At the HSE level, Rb2Cd2AsI3 [P-4m2] shows a calculated band-gap energy of 1.94 eV.

According to r2SCAN+U+rVV10, Ni(NO3)2 [R-3] has an enthalpy of formation of -0.57 eV per atom. In the lab, Ni(NO3)2 (phase not stated) shows a formation enthalpy of -102.2 kcal/mol (298 K).

At the r2SCAN+rVV10 level, Sr4Be2Sb2S3 [P-3m1] shows a volume of 25.5 Å³ per atom.

At the r2SCAN+rVV10 level, CoAl2Te4 [P-3m1] shows a K0 of 32 GPa.

According to GGA-PBEsol, CaPdGe3 [Pm-3n] has an enthalpy of formation of -0.52 eV per atom.

At the r²SCAN level, an interstitial copper atom (Cu_i) in Li3Zn4NbSe4S4 [P-4] (remark: with one Li atom pushed out of its site, may include the filling of a band) shows a binding energy of a single interstitial Cu atom of -0.37 eV.

According to HSE, Na2MnTeO6 [P-31c] has a calculated band-gap energy of 4.39 eV.

At the RPBE level, Li2PuGe2(112) surface [I4/mmm] shows a DFT-RPBE adsorption energy E_ads of N of -0.33 eV.

According to HSE06+D3, palladium selenite [P21/m] has a volume of 14.8 Å³ per atom. Experiment gives it a volume of 15.14 Å³/atom (193 K, diffraction).

According to r2SCAN with the RPA's correction, the neutral nitrogen vacancy (V_N) in spinel hafnium(IV) nitride has a formation energy of a neutral N vacancy including the random phase approximation correction of 3.71 eV.

According to r²SCAN, hafnium mononitride [P63/mmc] (NSP calculation) has an enthalpy of formation of -1.92 eV per atom. When HfN (B1, Fm-3m) is measured, the formation enthalpy is -88.2 kcal/mol (298 K).

According to r2SCANh, Cu16Sb2Si7Se23 [P1] has a net magnetic moment μ of 0.00 Bohr magnetons per atom.

According to HSE06+D3, PtSeO3 [P21/m] has a calculated minimum direct band gap of 3.56 eV, a calculated SOC-corrected band gap of 3.25 eV, a calculated density of 7.40 g/cm³ and an E_hull (compound itself excluded from the hull) of 54 meV/atom.

According to r²SCAN, HfZr4N5 [I4/m] has a rigidity modulus of 158 GPa and a Young's modulus of elasticity of 396 GPa.

At the r²SCAN level, Sc23SnSe24S24 [P1] shows a calculated density of 4.07 g/cm³, an E_hull (compound itself excluded from the hull) of 81 meV/atom and an atomisation energy per atom of 4.80 eV per atom.

At the r2SCAN+rVV10, against HSE06's band edges level, an interstitial hydrogen atom (H_i) in TaTe2Cl6 [P-1] shows a formation energy of H_i⁺ at the VBM of -0.47 eV.